Simulation summary

Formula & Space group & System & Functional & Volume per atom [Å3/atom] & measured \\
\hline
Mo2VLiN4 & Pnnm & - & DFT (r2SCAN) & 9 & - \\
Ca2NiCoN2 & P42/mnm & - & DFT (r2SCAN) & 15 & - \\
Fe2P-type Mn2P & - & - & DFT (r2SCAN) & 12 & volume 12.26 Å³/atom (diffraction) \\
TiSrTeO5 & C2/c & - & DFT (r2SCAN) & 15 & - \\
InBi2Te3 & R-3m & - & r²SCAN+rVV10 & 35 & - \\
La2Ca3N4 & C2/m & non-spin-polarized & DFT (r2SCAN) & 20 & - \\
In5As4P & R3m & - & r²SCAN+rVV10 & 28 & - \\
IrMgLiH6 & F-43m & - & DFT (r2SCAN) & 8 & - \\
KCo(HCO2)3 & C2/c & - & r²SCAN+U & 12 & volume 11.75 Å³/atom (293 K, diffraction) \\
Ga7C & P1 & - & DFT (r2SCAN) & 18 & - \\
CaF2 & P6/mmm & - & DFT (r2SCAN) & 15 & CaF2 (Fm-3m): volume 13.50 Å³/atom (100 K, diffraction) \\
FeLi3N2 & Ibam & - & hybrid DFT (HSE06) & 9 & - \\
Ni4ScSi3 & Pmmn & - & DFT (r2SCAN) & 12 & - \\
NiHfSe4 & P-1 & - & r²SCAN+rVV10 & 22 & - \\
B2S3 & R3 & - & DFT (r2SCAN) & 53 & B2S3 (P21/c): volume 20.04 Å³/atom (diffraction) \\
Sr5PtC2S2 & Cm & - & DFT (r2SCAN) & 28 & - \\